Computed values

[PBEsol] trigonal Bi2Ag3 in P-3m1: density of states N(E) averaged over approximately E_F ± 0.2 eV = 0.438 states/eV per atom
[PET-OMat-S (machine-learned potential)] perovskite CdCsF3, biaxially strained by +3% in the (111) plane: V/N = 20 Å3/atom
[LDA] rhombohedral CdPbSeTe in R3m, +1.6% uniaxial strain parallel to [0001]: wavenumber of the lowest-lying optical phonon at the Brillouin zone centre (negative if imaginary) = 56.21 cm^-1
[PBE] B2 RuTi: V/N = 15 Å3/atom [experiment: volume 14.47 Å³/atom (diffraction)]
[HSE06@PBE] Na2LiS3 in Amm2: computed energy band gap = 1.6 eV
[PBE] monoclinic Al4SrO7 in C2/c, -1.2% uniaxial strain parallel to [100]: computed energy band gap = 4.0 eV [experiment: Al4SrO7 (C2/c): optical gap 5.11 eV (powder, doped with 15% Dy3+, combustion synthesis, UV absorption)]
[LDA] rock-salt ZrN in Fm-3m: V/N = 12 Å3/atom [experiment: volume 11.99 Å³/atom (diffraction)]
[PBE] CoNi2Si6 in P-3m1: V/N = 13 Å3/atom
[LDA] t-HfO2 (remark: doubtful: it includes the strain energy of another functional's geometry): total energy relative to the CaF₂-type structure = -20.65 meV per atom
[GFN1-xTB (tight binding)] ZrMoS4 in P-6m2 (remark: doubtful: it relaxed to a cell whose proportions differ from the given one's by over 8%): wavenumber of the lowest-lying optical phonon at the Brillouin zone centre (negative if imaginary) = 25.15 cm^-1
[LDA] HfSnS2Se2 in P3m1: V/N = 23 Å3/atom
[PET-OMat-S (machine-learned potential)] trigonal CuPtIr in P3m1: wavenumber of the lowest-lying optical phonon at the Brillouin zone centre (negative if imaginary) = 76.88 cm^-1